Simulation summary

potassium thallium aluminum hydride KTlAl₂H₈ [Cmmm, no. 65] by DFT-PBEsol → transverse elastic wave velocity in the polycrystal 2.419 km s⁻¹, θD from elastic constants 356.1 K
MnGeS₂ [C2/m, no. 12], -1% biaxial strain in the (001) plane by DFT-PBE → maximum distance from Ge to its first-shell neighbors 2.708 Å, strain along the (001) plane normal 0.854 %
Zn₄Se₃Te, two-dimensional (2D) nanosheet by DFT-HSE06 (remark: doubtful) → valence band maximum below the vacuum level 5.83 eV
intermetallic Li₂TiTa [Pmm2, no. 25], on the lattice of Li2ScTa by DFT-PBE → computed electronic band gap 0.00 eV
zirconium germanide ZrGe₂ [Cmcm, no. 63] by rSCAN → computed electronic band gap 0.00 eV; vs observed: band gap = 0 eV (oC12 (ZrSi2), a metal, no gap)
wurtzite InN [P63mc], -2.25% biaxial strain in the (0001) plane, other dimensions held by PET-OMat-S+D3(BJ) (machine-learned potential) → lowest optical phonon frequency at Γ (imaginary shown as negative) 76.96 1/cm
Na₆CTe [Pmmm, no. 47] by WC → DOS within ~0.2 eV of EF 0.258 states/eV per atom
Tl5Bi3 [I4/mcm] by DFT (LDA) → computed electronic band gap 0.00 eV
rock-salt ScSb by DFT-r2SCAN → E_form -1.13 eV atom⁻¹; vs observed: formation enthalpy = -224 kJ/mol, or -1.161 eV/atom (298 K, direct synthesis calorimetry)
HfSnSiO₆ [P1, no. 1] by DFT-PBEsol → crystal density 5.014 g/cm3, mean nearest-neighbour distance 1.761 Å, lattice constant a 5.299 Å, lattice constant b 5.304 Å, lattice parameter c 5.478 Å, average distance from the Sn site to its 4 nearest neighbors 1.976 Å
Hf2ZrS6 [C2/m] by PET-OMAD-S+D3(BJ) (machine-learned potential) → volume 20.3 A^3/atom
NbTa₃C₃Si [Immm, no. 71] by DFT-r2SCAN → E_form -0.24 eV atom⁻¹
tin phosphide Sn₃P₄ [P6₃/m, no. 176] by PET-OMAD-S (machine-learned potential) → isotropic shear modulus μ (Hill approximation) 14.58 GPa, Young's modulus E in the Hill approximation 38.72 GPa, elastic stiffness c11 56.45 GPa, elastic stiffness c12 35.25 GPa, elastic stiffness c13 22.43 GPa, elastic stiffness c33 65.12 GPa
CoAgGaSb [Pmn21] by PET-OMat-S (machine-learned potential) (remark: without LO-TO splitting) → ω_max(Γ) 230 1/cm
titanium niobium carbide TiNbC₂ [P4/mmm, no. 123] by DFT-PBE → elastic stiffness c13 109.8 GPa, elastic stiffness c33 633.3 GPa, elastic stiffness c44 185.9 GPa, isotropically averaged Drude plasma energy 5.864 eV, ab-plane unscreened plasma frequency 5.799 eV, c-axis Drude plasma frequency 5.993 eV
zinc-blende CdS [F-43m, no. 216] by DFT-r2SCAN → volume 25.3 A^3/atom; vs observed: volume = 24.81 Å³/atom (diffraction)
zinc-blende ZnSe [F-43m], -3% biaxial strain in the (001) plane by DFT-PBE → strain energy 9.377 meV/atom, mean biaxial stress (tension positive) -2.205 GPa
cobalt ruthenium silicide CoRu₃Si₄ [Pm, no. 6], +0.75% uniaxial strain along [100] by DFT-PBE → lattice constant a 5.728 Å, lattice constant b 2.951 Å, lattice parameter c 6.273 Å, crystal density 7.430 g/cm3, mean nearest-neighbour distance 2.402 Å, shortest Co–X distance (X in the first shell) 2.353 Å
BaCaFe2O6 [P4/mmm], no spin by SCAN → DOS within ~0.2 eV of EF 1.359 states/eV per atom
tin oxide SnO, two-dimensional (2D) nanosheet, +4% uniaxial strain in its plane, at right angles to a shortest lattice vector, other dimensions held by DFT-PBEsol → mean nearest-neighbour distance 2.126 Å, thickness between the outermost atoms 2.645 Å, shortest Sn–X distance (X in the first shell) 2.126 Å, maximum distance from Sn to its first-shell neighbors 2.157 Å
strontium gallium tantalum nitride Sr₂GaTaN₄ [P4mm, no. 99] by MACE-MPA-0+D3(BJ) (machine-learned potential) → E_form -1.04 eV atom⁻¹
rubidium copper vanadium nitride RbCuVN₂ [P-4m2, no. 115] by DFT-r2SCAN → total magnetic moment per atom 0.20 Bohr magnetons per atom
MnMg₃Ge₂O₈ [P2₁/c, no. 14] by PBE+U → E_form -2.57 eV atom⁻¹
MoSb [P-6m2] by DFT-PBE → crystal density 9.038 g/cm3, mean nearest-neighbour distance 2.742 Å, lattice constant a 3.579 Å, lattice parameter c 3.606 Å, average distance from the Sb site to its 6 nearest neighbors 2.742 Å